Crystal	Symmetry	Functional	Result	experiment
(110) NiBF5 surface	C2/c, no. 15	r²SCAN	surface energy 0.29 J/m2	-
BaRb2O2	P21/c, no. 14	r²SCAN	density 4.37 g/cm³; energy above competing phases 21 meV/atom; cohesive energy 3.56 eV/atom	-
ZrRh	Cmcm	r²SCAN	volume 18.1 Å³/atom	ZrRh (Pm-3m): volume 17.24 Å³/atom (diffraction)
(01-18) Ga2Ta5C3 surface	R-3m, no. 166	r²SCAN	surface energy 2.38 J/m2	-